Calculated properties

orthorhombic AuSbS3 (Pnma) by r2SCAN+rVV10 => formation enthalpy 0.0 eV/atom
AgSnTe2 (Pmmn) by HSE => B (HSE06) 53 GPa, G_HSE06 21 GPa, E (HSE06) 56 GPa
trigonal InAlTeS (P3m1) by optB86b-vdW => volume per atom 29 Å³/atom
rhombohedral Sc3WO6 (R-3) by r2SCAN+U => volume per atom 12 Å³/atom
monoclinic SrSc2O4 (P21/m) by r²SCAN => magnetic moment per atom 0.0 μ_B/atom
orthorhombic V2NiPtSi2 (Pmn21), (001) surface by r²SCAN => specific surface energy 2.4 J m⁻²
orthorhombic Sc2B (Cmcm) by r²SCAN => formation enthalpy -0.3 eV/atom
monoclinic Mg3O2(SeO3) (P21/c) by r2SCAN+rVV10 => volume per atom 11 Å³/atom
monoclinic Li16FeTi6NbSi8O39(O2) (Pm) by r²SCAN => largest atomic magnetic moment 3.78 μ_B, saturation magnetization 0.00 T, ferromagnetic stabilization energy relative to the lowest competing magnetic order -31 meV per magnetic atom
LiClO4 (Pnma) by r²SCAN => volume per atom 12 Å³/atom [experiment: volume 11.91 Å³/atom (173 K, diffraction)]
orthorhombic Mn2CoRu5 (Pmm2) by r²SCAN => volume per atom 13 Å³/atom
VRh3Bi12 (R-3) by r2SCAN+rVV10 => shear elastic modulus 30 GPa, Young's modulus of elasticity 79 GPa
BiZnFe11O19 (P63mc) by r2SCAN+U => volume per atom 11 Å³/atom
trigonal Ti3CrCo6Si2 (P3m1), (0001) surface by r²SCAN => specific surface energy 2.3 J m⁻²
beta-B2O3 (Cmc21) by an optimally tuned hybrid (PBE-based) => theoretical Eg^dir − Eg (optimally tuned hybrid) 0.22 eV, short-range HFX fraction αSR (tuned) 38.1 %, spread of the WF selected for tuning 0.77 Å²
monoclinic Ag2Zn2SiO5 (C2) by r²SCAN => theoretical band gap 0.8 eV